Within DFT-PBEsol, the (001) surface of Ti3Sn2Sb2 (C2/m) (16.1 Å film) is found to have a work function of 4.12 eV.
orthorhombic Ge₇Si (Pmn2₁, #31) was studied in DFT-HSE06, where its calculated widest gap in the density of states around EF equals 0.562 eV and its calculated energy gap between occupied and unoccupied states equals 0.562 eV.
Bi replacing Pb (site 1 of 3) in triclinic PbSnSe₂ (P1, #1) (1 in 6) was studied in PW91 (remark: doubtful: it includes the strain energy of another functional's geometry), where its ΔE_sub equals 0.82 eV.
Within HSE06@PBE, a (100) slab of tetragonal GeSiO₄ (P-42₁m, #113) (6.5 Å film) is found to have a calculated minimum vertical band gap of 4.704 eV.
trigonal W₂Nb₂Se₃STe₄ (P3m1, #156) was studied in r²SCAN+rVV10+SOC (remark: doubtful: it includes the strain energy of another functional's geometry), where its E_f equals -0.52 eV/atom.
Experiment gives MgCuAl2 (Cmcm) a volume of 16.55 Å³/atom (diffraction). Within PBE+D3, S-phase MgCuAl₂ is found to have a V/N of 16.3 Å^3/atom.
Measurements on NaBiS2 (alloy, Fm-3m) find a band gap of 1.4 eV (nanostructure, optical absorption). A (11-20) slab of rhombohedral sodium bismuth sulfide (R-3m, #166) (12.0 Å film) was studied in DFT-HSE06, where its calculated VBM–CBM gap equals 2.36 eV.
Within DFT-PBE, a neutral missing P atom (next to 3 Al and 1 Ga) in trigonal InGaAlP₃ (P3m1, #156) (24-atom cell) (remark: doubtful: the moment doesn't fit the electron count, so bands are partly filled on this k-mesh) is found to have a calculated energy gap between occupied and unoccupied states of 0.000 eV.